{"formula": "tetragonal Cr2 Si2 Y1", "sg": "I4/mmm", "xc": "DFT-HSE06", "computed band gap [eV]": 0.00}
{"formula": "NaS", "sg": "Cmce", "case": "+0.75% shear strain between [100] and [010]", "xc": "DFT-HSE06", "computed band gap [eV]": 2.91}
{"formula": "monoclinic Cs1 K2 Pt2 Rb1 Te4", "sg": "C2", "case": "ε_biax = +1% in the (010) plane, all other strains zero", "xc": "DFT-HSE06", "computed band gap [eV]": 1.63}
{"formula": "tetragonal Al3 Nb1 Ru4", "sg": "P4/mmm", "xc": "LAK", "computed band gap [eV]": 0.00}
{"formula": "tetragonal Ag1 Cu1 P1 S4", "sg": "I-4", "xc": "DFT-PBEsol", "computed band gap [eV]": 0.00}
{"formula": "cubic Au2 In3 Zn1", "sg": "Pn-3m", "xc": "DFT-HSE06", "computed band gap [eV]": 0.00}
{"formula": "monoclinic O8 Sr3 V2", "sg": "C2", "xc": "DFT-PBEsol", "computed band gap [eV]": 3.62, "lab value": "O8 Sr3 V2 (rhombohedral, R-3m): optical gap 3.85 eV (fundamental absorption boundary, optical absorption)"}
{"formula": "trigonal Mo1 S2 Se4 Sn2", "sg": "P3m1", "xc": "DFT-HSE06", "computed band gap [eV]": 0.00}
{"formula": "orthorhombic Cd1 Pb1 Te2", "sg": "Amm2", "xc": "DFT-HSE06", "computed band gap [eV]": 0.00}
{"formula": "tongbaite (Cr3C2)", "case": "P = 1.5 GPa", "xc": "DFT-PBEsol", "computed band gap [eV]": 0.00, "lab value": "Cr3C2 (Pnma) at ambient pressure: band gap 0 eV (metallic, no gap)"}
{"formula": "orthorhombic Mo1 Rh1 Ta6 W4", "sg": "Imm2", "xc": "DFT-HSE06", "computed band gap [eV]": 0.00}
{"formula": "monoclinic S5 Se5 Sn3 Ti2", "sg": "Cm", "case": "biaxially strained by +4.5% in the (001) plane", "xc": "PBE0", "computed band gap [eV]": 1.28}
{"formula": "trigonal Nb1 Se5 Te3 W3", "sg": "P3m1", "case": "under uniaxial strain of -1.5% in the [0001] direction", "xc": "DFT-HSE06", "computed band gap [eV]": 0.00}
{"formula": "gamma TiAl", "case": "under uniaxial strain of -1% in the [001] direction", "xc": "PBEsol+DMFT", "computed band gap [eV]": 0.00, "lab value": "unstrained TiAl (phase not stated): band gap 0 eV (metallic, no gap)"}
{"formula": "orthorhombic Mo4 Nb1 W1", "sg": "Cmmm", "xc": "DFT-HSE06", "computed band gap [eV]": 0.00}
{"formula": "tetragonal Au1 Br4 Cl2 Cu1 Rb2", "sg": "I4/mmm", "case": "P = 0.5 GPa", "xc": "evGW0@PBEsol", "computed band gap [eV]": 1.04}
{"formula": "Zr3In2Ga", "sg": "P4/mmm", "xc": "DFT-PBEsol", "computed band gap [eV]": 0.00}
{"formula": "AgCdGaTe2Se", "sg": "Cc", "xc": "PBEsol0", "computed band gap [eV]": 1.54}
{"formula": "rhombohedral Pd1 Pt3 Se8", "sg": "R-3", "xc": "PBEsol+DMFT", "computed band gap [eV]": 0.00}
{"formula": "tetragonal Ag2 Ca1 Cu1 F8", "sg": "I-4", "xc": "PBEsol+DMFT", "computed band gap [eV]": 0.00}
{"formula": "orthorhombic Al2 Ga1 Pd3 Zr3", "sg": "Amm2", "case": "ordered, space group Amm2, 33% unlike pairs", "xc": "DFT-PBEsol", "computed band gap [eV]": 0.00}
{"formula": "andalusite (Al2SiO5)", "xc": "evGW@r2SCAN", "computed band gap [eV]": 8.46, "lab value": "band gap 9.2 eV (andalusite, 300 K, normal-incidence specular reflectance)"}
{"formula": "monoclinic C13H10N4O5", "sg": "C2", "case": "biaxially strained by -3% in the (010) plane", "xc": "rev-vdW-DF2", "computed band gap [eV]": 1.86}
{"formula": "orthorhombic Al2 Ca2 O5", "sg": "Immm", "case": "with the lattice vectors of Sr2Al2O5", "xc": "GW (G0W0 from PBEsol)", "computed band gap [eV]": 4.24}
{"formula": "trigonal Cl1 Eu2 H3", "sg": "P-3m1", "case": "biaxially strained by +2.4% in the (0001) plane", "xc": "HISS", "computed band gap [eV]": 1.97}
{"formula": "monoclinic ordered Ta0.25Nb0.75As", "sg": "P2_1/m", "case": "P = 3 GPa", "xc": "rev-vdW-DF2", "computed band gap [eV]": 0.00}
{"formula": "tetragonal Ba2 O6 Sc1 Ta1", "sg": "P4/mmm", "xc": "DFT-HSE06", "computed band gap [eV]": 2.37, "lab value": "Ba2 O6 Sc1 Ta1 (Fm-3m): band gap 4.66 eV (powder, diffuse reflectance)"}
{"formula": "trigonal Br1 Co1 Te1", "sg": "P3m1", "case": "with the lattice vectors of RhTeBr", "xc": "DD-RSH-CAM", "computed band gap [eV]": 1.67}
{"formula": "monoclinic Hf2 S3 Se3 Ta1", "sg": "Cm", "xc": "mBEEF", "computed band gap [eV]": 0.00}
{"formula": "monoclinic Cu2 In2 S5 Zn1", "sg": "Cm", "xc": "DFT-HSE06", "computed band gap [eV]": 1.22}
{"formula": "tetragonal Al2 Cr1 Ga1", "sg": "I4/mmm", "xc": "PBEsol+DMFT", "computed band gap [eV]": 0.00}
{"formula": "monoclinic C3 N6 Y2", "sg": "C2/m", "xc": "DFT-HSE06", "computed band gap [eV]": 3.63}